Lu5Se4O (space group I4/mmm) by hybrid DFT (HSE06) -> calculated E_gap 0.00 eV
PuGe (space group Pnma), (100) biaxial strain, ε = +0.5% by hybrid DFT (HSE06) -> calculated E_gap 0.00 eV
In4GaN5 (space group I-4), +2.4% biaxial strain in (001), no Poisson relaxation by hybrid DFT (HSE06) -> calculated E_gap 0.63 eV [experiment: Ga0.2In0.8N (alloy, P63mc): band gap = 0.98 eV (film, 10 K, photoluminescence)]
Cu2ZnCdGa2S6 (space group P1), (001) biaxial strain, ε = +2.4% by DFT-LDA -> calculated E_gap 0.37 eV
AuAlOSe (space group P4/nmm) by OFR2 -> calculated E_gap 0.00 eV
MnNi7 (space group Fm-3m), at p = 4 GPa by HSEsol -> calculated E_gap 0.00 eV
La3Cu2Zn4 (space group C2/m), +2.4% shear strain between [100] and [010] by DFT (r2SCAN) -> calculated E_gap 0.00 eV
VPtSe2Te2 (space group P-3m1) by hybrid DFT (HSE06) -> calculated E_gap 0.00 eV